| compound | symmetry | system | measured | method | V/N [Å3/atom] |
|---|---|---|---|---|---|
| wurtzite magnesium telluride | P63mc, no. 186 | - | volume = 32.42 Å³/atom (diffraction) | DFT-PBE | 34.4 |
| Al4NiPt3 | R3, no. 146 | (0001)-plane biaxial strain: -0.5% | - | DFT-PBEsol | 13.8 |
| Al5AgTi2 | P2, no. 3 | - | - | DFT-r2SCAN | 16.3 |
| AgLuS2 | I41/amd, no. 141 | (100)-plane biaxial strain: -1.6% | - | DFT-r2SCAN | 20.6 |
| PdCo | R-3m, no. 166 | under uniaxial strain of -1% in the [0001] direction | - | PET-OMat-S (machine-learned potential) | 13.3 |
| Ag3Sb | P-6m2, no. 187 | (0001)-plane biaxial strain: -1% | unstrained Ag3Sb (Pmm2): volume = 18.93 Å³/atom (diffraction) | AM05 | 19.0 |
| PdCoSi4 | R-3m, no. 166 | under uniaxial strain of -2% in the [0001] direction | - | AM05 | 13.9 |
| Al2GaPAs2 | P3m1, no. 156 | under uniaxial strain of -0.75% in the [0001] direction | - | DFT-r2SCAN | 21.9 |
| Hf2NO | R-3m, no. 166 | - | - | MACE-MPA-0 (machine-learned potential) | 11.9 |
| In2BAl2N5 | R3m, no. 160 | - | - | rVV10 | 12.0 |
| Zn4GeSiO8 | I-4 | - | - | DFT-PBEsol | 11.7 |
| Au2P3 | C2/m | +4.5% uniaxial strain along [001] | unstrained Au2P3 (C2/m): volume = 18.77 Å³/atom (diffraction) | DFT-PBEsol | 18.8 |
| chair graphane (CH) | - | - | - | DFT (LDA) | 6.1 |
| cubic lead titanium oxide | Pm-3m, no. 221 | - | PbTiO3 (P4mm): volume = 12.66 Å³/atom (90 K, diffraction) | DFT (LDA) | 11.7 |
| Al3NiRu | I4mm, no. 107 | (110)-plane biaxial strain: -1% | - | SevenNet-l3i5 (machine-learned potential) | 13.2 |
| B2NP | P-6m2, no. 187 | at a pressure of 3 GPa | - | PBE+D3 | 11.6 |
| Hf2GdGe2 | I4/mmm, no. 139 | - | - | PET-OMat-S (machine-learned potential) | 21.8 |
| Pt2NiCuAl5 | P3m1 | -0.75% uniaxial strain along [0001] | - | PET-MAD-S 1.6 (machine-learned potential) | 16.4 |
| rock-salt CdS | Fm-3m | - | CdS (F-43m): volume = 24.81 Å³/atom (diffraction) | rSCAN | 20.2 |
| beta-molybdenum disilicide | P6222, no. 180 | - | MoSi2 (I4/mmm): volume = 13.42 Å³/atom (diffraction) | DFT (LDA) | 13.1 |
| Pb2Mg2Ba | P4/nmm, no. 129 | (001)-plane biaxial strain: -0.75% | unstrained Pb2Mg2Ba (P4/nmm): volume = 30.27 Å³/atom (diffraction) | DFT-PBEsol | 29.5 |
| CdZrSb2 | P3m1 | - | - | DFT-PBE | 30.4 |
| cubic tungstic oxide | - | - | WO3 (P21/c): volume = 13.22 Å³/atom (diffraction) | LAK | 13.9 |
| ZrHfGe2N4 | Pmm2, no. 25 | - | - | MACE-MPA-0 (machine-learned potential) | 12.9 |